First-principles data

crystal  space group  system  measured  theory  remark  result
Bi$_3$ClINaO$_3$S  No. 51  -  -  HSE  -  computed band gap 0.00 eV
CrNbO$_4$  No. 109  -  CrNbO4 (alloy, P42/mnm): bulk modulus = 180 GPa  r²SCAN  -  compression modulus 225 GPa
SrBiO2Cl  I4mm  -  -  r2SCAN+rVV10  -  compression modulus 46 GPa
LaSc(BO3)2  R-3  -  -  HSE  -  computed minimum direct band gap 6.66 eV
Al$_{16}$Hf$_{16}$HgNi$_{31}$  No. 217  -  -  r²SCAN  -  calculated density 9.86 g/cc; cohesion energy 5.35 eV per atom; DOS(E$_F$) 0.687 per eV per atom
As$_2$BeCa$_2$  No. 72  -  -  HSE  -  computed band gap 1.27 eV
TlAgZn7Be7S16  Cm  -  -  r2SCANh  -  computed band gap with SOC 1.56 eV; calculated density 3.91 g/cc; decomposition energy (negative if stable) 79 meV atom⁻¹
Co$_4$IrPt$_4$  No. 65  -  -  r²SCAN  -  atomic volume 13.5 Å3/atom
Zr4Pb3C2  P63/mmc  (0001) surface  -  r²SCAN  -  E$_{ad}$ (intact H$_2$O, r2SCAN) -0.10 eV
LiMg3Ti7SiO16  P1  -  -  HSE  -  atomic volume 10.8 Å3/atom
As$_8$O$_{35}$SrV$_{11}$  No. 75  -  -  r2SCAN+U  -  shear modulus μ 24 GPa; elastic modulus 57 GPa
BaCoO$_6$SrU  No. 86  -  -  r2SCAN+U  -  heat of formation -2.94 eV per atom
N$_7$Ti$_9$(40-3) surface  No. 12  -  -  r²SCAN  -  E$_{vac}$ − E$_F$ 3.07 eV
KMoTe2  P-1  -  -  r2SCAN+rVV10  -  compression modulus 51 GPa
L10 MnPd(110) surface  No. 123  -  -  RPBE  on (110), next to Mn and Pd  E$_a$(CO$_2$(g) dissociative adsorption, RPBE) 0.85 eV; RPBE transition-state energy for CO$_2$ dissociation 0.85 eV
N$_4$Si$_3$  No. 176  -  N4Si3 (P63): volume = 10.39 Å³/atom (150 K, diffraction)  r²SCAN  -  atomic volume 10.8 Å3/atom